Simulation summary

FeTi₃ (space group No. 71)
functional: HSEsol
D(E) averaged from about 0.2 eV below to about 0.2 eV above E_F: 0.702 states/eV per atom
average Fermi velocity: 2.799 10⁵ m/s

cubic BaF₂ (space group No. 225), initial structure: fluorite
functional: PBEsol
V/N: 19.3 Å3/atom
observed: volume = 19.86 Å³/atom (diffraction)

AlCd₃O₆Sc (space group No. 160)
functional: PBEsol
softest optical mode frequency at q = 0 (negative if unstable): 25.78 1/cm

wolframite-type O₄ScTa, +1.5% equibiaxial strain in (010)
functional: HSE06
longest Sc–neighbour distance in the first coordination sphere: 2.166 angstrom
strain along the (010) plane normal: -1.393 %

marcasite-type RuAs2 (space group Pnnm), +1% uniaxial strain along [001]
functional: PET-OMat-S+D3(BJ) (machine-learned potential)
V/N: 16.7 Å3/atom
observed: unstrained RuAs2 (Pnnm): volume = 16.61 Å³/atom (diffraction)

ordered AlP₀.₂As₀.₄Sb₀.₄ (space group No. 44)
functional: PBEsol
isotropic aggregate V_P: 5.480 km/s
transverse elastic wave velocity in the polycrystal: 3.061 km/s
Θ_D (elastic): 348.3 K

CoNNi₂Pt (space group No. 123)
functional: AM05
remark: not the ground state
D(E) averaged from about 0.4 eV below to about 0.4 eV above E_F: 1.421 states/eV per atom
maximum local spin moment: 1.317 μ_B

ordered ScP₀.₅Sb₀.₅ (space group No. 123)
functional: PBEsol
volumetric mass density: 4.712 g/cc
average nearest-neighbor distance: 2.775 angstrom
lattice constant a: 3.924 angstrom
cell parameter along the c axis: 5.552 angstrom
average distance from the Sc site to its 6 nearest neighbors: 2.775 angstrom